First-principles data

According to DFT-r2SCAN, Mn2FeIr4Ga in I4/mmm has a mean atomic volume of 14 Å^3/atom.
At the r2SCAN+rVV10 level, indium monofluoride (InF) in P4/nmm shows a mean atomic volume of 18 Å^3/atom.
At the r2SCAN+rVV10 level, SrMnO2 in P4/mmm shows a mean atomic volume of 13 Å^3/atom.
At the PBE0 level, cesium hexafluoroniobate (CsNbF6) in P3m1 shows a mean atomic volume of 24 Å^3/atom. Measurements on CsNbF6 (R-3) find a volume of 18.22 Å³/atom (diffraction).
According to r2SCAN+rVV10, thallium metaphosphate (TlPO3) in Pnma has a mean atomic volume of 16 Å^3/atom.
According to DFT-r2SCAN, NiZn3 in Fm-3m has a mean atomic volume of 13 Å^3/atom.
According to DFT-r2SCAN, NaAl(CO3)2 in P-31c has a mean atomic volume of 10 Å^3/atom.
According to DFT-r2SCAN, GdPd5Ag2 in Immm has a mean atomic volume of 17 Å^3/atom.
According to DFT-r2SCAN, rhodium silicide (RhSi) in Pnma (non-spin-polarized) has a mean atomic volume of 14 Å^3/atom. When RhSi (P21/c) is measured, the volume is 13.04 Å³/atom (diffraction).
According to DFT-r2SCAN, YPt4Ga in P-6m2 has a mean atomic volume of 18 Å^3/atom.
According to DFT-r2SCAN, NiOsSi in P-62m has a mean atomic volume of 12 Å^3/atom.
At the r2SCAN+U level, Rb2MnV2O7 in P4_2/mnm shows a mean atomic volume of 18 Å^3/atom.